DFT results

DFT (PBE) predicts that Ba2SrTi3O9 (Cmmm) (at p = 4 GPa) has a calculated minimum direct band gap of 1.955 eV.

DFT (PBEsol) predicts that Al2TaNbS8 (C2) has a lattice parameter along the a axis of 7.706 Å, a cell parameter along the b axis of 9.938 Å, a c-axis length of 7.708 Å, a crystal density of 3.288 g cm⁻³, a mean NN distance of 2.267 Å and a lattice angle β of the conventional cell of 90.00 degrees.

Measurements on WB2 (P6/mmm) find a volume of 8.03 Å³/atom (diffraction). PET-OMat-S (machine-learned potential) predicts that AlB2-type WB2 (P6/mmm) has an average volume per atom of 8.9 Å³/atom.

DFT (PBEsol) gives ScNbO4 (I-4m2) an average volume per atom of 13.0 Å³/atom.

DFT (r2SCAN) gives MgZnS2 (Cm) an E_form of -1.31 eV atom⁻¹.

DFT (PBE) gives KLaRu2O6 (P4/mmm) (-1.2% strain applied along the [001] axis) (remark: doubtful) an electron spin polarization in an energy window around EF of 3.03 % and a largest local spin magnetic moment μ_spin of 0.126 μB.

DFT (PBE) gives GeS (P63mc) a total energy with respect to the NaCl-type structure of 96.75 meV atom⁻¹.

Experiment gives InP (F-43m) a volume of 25.41 Å³/atom (diffraction). MACE-MPA-0+D3(BJ) (machine-learned potential) predicts that WZ InP has an average volume per atom of 25.9 Å³/atom.

GW (G₀W₀@PBE) predicts that Mo2SSe2Te (P3m1) (remark: doubtful) has a calculated minimum direct band gap of 1.181 eV.

Experiment gives Si0.5Ge0.5 (diamond-type random alloy, Fd-3m) a highest zone-centre phonon of 490 cm⁻¹ (film, 300 K, Raman scattering). DFT (PBE) gives zinc-blende SiGe (F-43m) (+1.2% biaxial strain parallel to (110)) (remark: without LO-TO splitting) a maximum zone-center phonon frequency (no LO-TO splitting) of 396 1/cm.

PET-OMat-S (machine-learned potential) predicts that PtPdNi2 (I-4m2) (remark: without LO-TO splitting) has a maximum zone-center phonon frequency (no LO-TO splitting) of 228 1/cm.

In experiments on SiO2 (amorphous, fused silica), the band gap is 9.0 eV (298 K). PBE0 gives SiO2 (I41/amd) a calculated bandgap energy of 8.91 eV.

PET-OMat-S (machine-learned potential) gives 2H-Ge (-3% biaxial strain parallel to (0001)) a lowest ω_opt(Γ) (< 0 if imaginary) of 49.71 1/cm.

DFT (PBE) gives NbW (Cmmm) (at 3 GPa) (remark: without LO-TO splitting) a maximum zone-center phonon frequency (no LO-TO splitting) of 233 1/cm.

DFT (PBE) predicts that D023 ZrAl3 (I4/mmm) (+3% biaxial strain in the (001) plane) has a DOS within ~0.2 eV of EF of 0.309 states/eV per atom, a strain energy of 22.70 meV atom⁻¹ and an average in-plane stress (tensile positive) of 6.470 GPa.

DFT (PBEsol) gives HfZr2N3 (I4/mmm) (+2% biaxial strain parallel to (100)) a strain energy of 14.75 meV atom⁻¹ and an average in-plane stress (tensile positive) of 10.01 GPa.